Computed values

| Crystal | Symmetry | lab value | Method | Volume [Å³ per atom] |
|---|---|---|---|---|
| lithium metatantalate (LiTaO3) | Cmcm | LiTaO3 (R3c): volume 10.57 Å³/atom (293 K, diffraction) | PBEsol | 14.0 |